First-principles data

Formula & Symmetry & System & experimental value & Functional & Remark & Computed band-gap energy [eV] \\
\hline
Mg2Ge3O8 & C2/m, monoclinic & - & - & AK13 & - & 4.9 \\
(110) Ga2CoRu surface & Fm-3m, cubic & d_slab = 6.2 Å & - & HSE12s & - & 0.0 \\
H2V2O5 & C2/m & (100) surface, 11.9 Å film & H2V2O5 (C2/m): optical gap 1.2 eV (nanostructure, absorption onset from reflectance) & HSE06 & doubtful: the result may owe much to the strain of another method's geometry & 0.5 \\
(10-10) Al2CuRu3 surface & P-3m1, trigonal & d_slab = 10.9 Å & - & r2SCAN & - & 0.0 \\
(110) SnInAg surface & F-43m, cubic & d_slab = 7.0 Å & - & r2SCAN & - & 0.0 \\
(11-20) CrMoC surface & P3m1, trigonal & d_slab = 7.3 Å & - & HSE06 & - & 0.0 \\
(001) InIr4Se8 surface & F-43m, cubic & d_slab = 15.9 Å & - & MS-PBEl & - & 0.0 \\
(010) Ga2InP2Sb surface & Cm, monoclinic & d_slab = 4.1 Å & - & SCAN+rVV10 & - & 1.8 \\
Rb2CaZn2S4 & C2/m & - & - & N12-SX & - & 3.5 \\
ZrS2Br2 & C2/m & sheet, 2 layers & - & HSE06+D3 & - & 2.5 \\
(100) Ag3Pd surface & Pmmn, orthorhombic & d_slab = 7.0 Å & - & r2SCAN & - & 0.0 \\
CdMg2O3 & C2/c, monoclinic & - & - & vdW-DF-cx & - & 1.6 \\